DFT results

Crystal, Space group, Case, expt., Method, Remark, Result
AlRuNi2C, #123, -, -, DFT-PBEsol, -, elastic stiffness coefficient c33 540.3 GPa; elastic stiffness coefficient c44 85.57 GPa; Poisson's ratio ν_H in the Hill approximation 0.313; aggregate compressional wave velocity V_P 7.021 km/s; transverse acoustic velocity v_T in polycrystalline form 3.661 km/s; Debye temperature from elastic wave velocities 546.8 K
ZrSnS2Se2, Cm, +1.5% biaxial strain in the (010) plane, -, DFT-r2SCAN, -, E_strained − E_unstrained 2.764 meV atom⁻¹; half-trace of the in-plane stress tensor (compression negative) 1.190 GPa
Cs2AlGaC4O12, #2, +2% uniaxial strain along [100], -, PET-OMat-S (machine-learned potential), -, E_strained − E_unstrained 1.940 meV atom⁻¹; applied uniaxial stress (σ > 0 for tension) 2.252 GPa
Ag4Ge2S4TeSe, Cm, +2% biaxial strain in the (001) plane, -, AM05, -, calculated smallest valence-to-conduction band gap at the same k-point 0.427 eV
RaPb2P2, P-3m1, -, -, DFT-r2SCAN, -, heat of formation -0.4 eV/atom
Ta2Mn2FeAl, #63, -, -, DFT-r2SCAN, -, electronic density of states near the Fermi level (within about 0.4 eV) 0.704 states/eV per atom; spin polarization P close to the Fermi level 30.33 %; largest local spin magnetic moment μ_spin 1.758 μ_B
Pb2SnS3, #71, started as Imm2, -, DFT (LDA), -, bulk modulus B 65 GPa
PdPt2SbTe, #11, on the lattice of PdPt2AsTe, -, DFT (LDA), "doubtful: the cells may differ in a second way, such as a distortion that only some of them made, so their differences needn't come from the stated change", electronic density of states near the Fermi level (within about 0.2 eV) 0.399 states/eV per atom
Sc3TaCo4, P4/mmm, -, -, DFT-PBEsol, -, average volume per atom 14 Å^3/atom
RbEuSe2, #166, -, -, DFT-r2SCAN, -, average volume per atom 33 Å^3/atom
Ni2BrCl3, P-1, P-1 order with 50% unlike pairs, -, rVV10, doubtful: it relaxed to a cell whose proportions differ from the given one's by over 8%, average volume per atom 22 Å^3/atom
Hf3S5Te, #156, +3.6% biaxial strain in the (0001) plane, -, HSEsol, -, calculated energy band gap 0.3 eV
CrIr, #123, -, -, PBEsol+DMFT, -, largest local d moment surviving at long times in the paramagnet 0.557 μ_B; maximum short-time (τ = 0) d-shell moment 2.126 μ_B; mass enhancement m*/m 1.470
SO3, #14, +6.75% shear strain between [001] and [010], -, DD-r2SCANH, -, strong-absorption onset (α = 10 μm⁻¹) 10.98 eV; reflectance R at λ = 589 nm 4.606 %; refractive index n (λ = 589 nm) 1.547; imaginary part of the refractive index at 589 nm 0.000; refractive index n (λ = 193 nm) 1.627; imaginary part of the refractive index at 193 nm 0.000
TiNiCuAl, P-3m1, -, -, DFT-r2SCAN, -, volumetric mass density 6.079 g/cm³; mean distance to the closest neighbouring atom 2.435 Å; a-axis lattice constant 4.051 Å; c-axis lattice parameter 7.578 Å; ⟨d⟩ from the Ti site to its 14 NNs 2.789 Å
AgNCO, #11, -, -, rev-vdW-DF2, -, hole conductivity effective mass (directional harmonic mean) 1.494 mₑ
Ge5Si5C4, #160, at 8 GPa, -, DFT-r2SCAN, -, average volume per atom 14 Å^3/atom
Cu2HgSnSSe3, #38, -, -, DFT-r2SCAN, -, heat of formation -0.3 eV/atom
Ti2MoPt, #123, -, -, MACE-MPA-0 (machine-learned potential), -, average volume per atom 16 Å^3/atom
Fe3Al, #139, no spin, -, OFR2, -, electronic density of states near the Fermi level (within about 0.2 eV) 2.059 states/eV per atom
SrCu2O2, #141, -, band gap = 3.2 eV (p-type), DFT-HSE06, -, calculated energy band gap 3.3 eV
Co4Ga, #87, -2.4% biaxial strain in the (001) plane, -, DFT (LDA), -, E_strained − E_unstrained 11.19 meV atom⁻¹; half-trace of the in-plane stress tensor (compression negative) -7.655 GPa
TiSi, #65, "+1.5% uniaxial strain along [001], other dimensions held", -, MACE-MPA-0 (machine-learned potential), without LO-TO splitting, top zone-centre optical mode 353 cm-1
RbMgCuTe2, #119, -, -, DFT-HSE06, -, average volume per atom 30 Å^3/atom
Sn5PbSe8, #12, -, -, DFT-HSE06, -, calculated energy band gap 0.0 eV
Ti5Al2C2N, #166, -, -, OFR2, -, electronic density of states near the Fermi level (within about 0.2 eV) 0.408 states/eV per atom
Au4Ag2Cd3, #12, -, -, DFT-r2SCAN, -, heat of formation -0.1 eV/atom
BaN6, #11, -, -, HSE06+BSE, -, E_b^exc of the direct-exciton ground state 2.380 eV; refractive index at 589 nm including excitonic effects 1.845
RbCeTe2, #166, -, volume = 39.57 Å³/atom (diffraction), DFT-PBEsol, -, average volume per atom 38 Å^3/atom
MgCd2HgTe4, #156, -, -, DFT-HSE06, -, bulk modulus B 39 GPa
TiRhPtZn, I-4m2, -, -, AM05, -, electronic density of states near the Fermi level (within about 0.4 eV) 0.590 states/eV per atom
Hf6GeAs2, #189, P-62m order with 50% unlike pairs, -, MVS, -, electronic density of states near the Fermi level (within about 0.4 eV) 0.319 states/eV per atom